Formula & Symmetry & Case & Method & Remark & Result & expt. \\
\hline
orthorhombic distrontium silicide & Pnma, #62 & -0.75% biaxial strain parallel to (010) & PET-MAD-S 1.6 (machine-learned potential) & - & strain energy per atom 0.702 meV per atom; mean in-plane normal stress in the tension-positive convention -0.442 GPa & - \\
Sr2InTaO6 & I4/m & - & LDA & doubtful: it includes the strain energy of another functional's geometry & energy difference ΔE with respect to the C2/m phase 3.87 meV per atom & - \\
wurtzite gallium mononitride & - & -3% biaxial strain parallel to (11$\bar{2}$0) & GW (G0W0 from PBE) & - & computed E$_g$ 2.95 eV & unstrained GaN (hexagonal, P63mc): band gap 3.4 eV \\
MgGd & Pm$\bar{3}$m, #221 & keeping the MgSc lattice & PBEsol & - & magnetization M 3.70 μB per atom & - \\
Mn$_2$IrPd & C2/m, #12 & - & MACE-MPA-0 (machine-learned potential) & - & ΔH$_f$ 0.00 eV per atom & - \\
w-boron nitride & P6$_3$mc, #186 & ε_[11$\bar{2}$0] = +2%, uniaxial & non-SCC DFTB (tight binding) & - & computed minimum direct energy gap 8.357 eV & BN (hexagonal (layered), P63/mmc): smallest direct gap 6.42 eV (film, 300 K, photocurrent excitation spectroscopy) \\
SnSi$_3$O$_8$ & Fmm2, #42 & - & revPBE & - & electron effective mass 0.88 m0 & - \\
Sr$_2$HfSnO$_6$ & I4/m, #87 & - & PBE & doubtful & orientationally averaged effective hole mass (harmonic average) 2.198 m0 & - \\
In8SeSTe6 & Cmm2 & at 1 GPa & PET-MAD-S 1.6 (machine-learned potential) & - & volume per atom 30.3 Å3/atom & - \\
Ga$_2$TeSe & P3m1, #156 & +1.6% equibiaxial strain in (0001), other strain components zero & PBE+D3(BJ) & - & mean nearest-neighbor separation 2.531 Å; shortest Se nearest-neighbour distance 2.549 Å; maximum distance from Se to its first-shell neighbors 2.549 Å & - \\
PdFe & R$\bar{3}$m, #166 & keeping the NiFe lattice & r2SCAN & - & DOS near E$_F$ (about ±0.2 eV) 0.481 states/eV per atom; ⟨v$_F$⟩ 5.952 10⁵ m/s; spin polarization near the Fermi level -53.93 %; maximum atom-resolved spin moment 2.798 Bohr magnetons & unstrained PdFe (CuAu (L1_0) type, ordered, P4/mmm): ordered moment 2.9 μB (for Fe, extrapolated to 0 K, neutron diffraction and magnetization) \\
Hf$_2$Mo$_2$CN & Cmmm, #65 & - & PBEsol & - & maximum distance from Mo to its first-shell neighbors 2.094 Å & - \\
HfTiZr$_2$O$_8$ & I$\bar{4}$2m, #121 & +3% equibiaxial strain in (100), other strain components zero & PBEsol & - & mean nearest-neighbor separation 1.990 Å; shortest Ti nearest-neighbour distance 1.864 Å; maximum distance from Ti to its first-shell neighbors 1.864 Å & - \\
WSSe & P3m1, #156 & +0.8% biaxial strain parallel to (0001) & SevenNet-0+D3(BJ) (machine-learned potential) & - & strain energy per atom 1.873 meV per atom; mean in-plane normal stress in the tension-positive convention 1.974 GPa & - \\
Cd2Br3I & P-6m2 & - & TPSS & - & orientationally averaged effective hole mass (harmonic average) 1.732 m0 & - \\
Ag$_2$PbGeTe$_4$ & Ama2, #40 & - & r2SCAN & - & ΔH$_f$ -0.17 eV per atom & - \\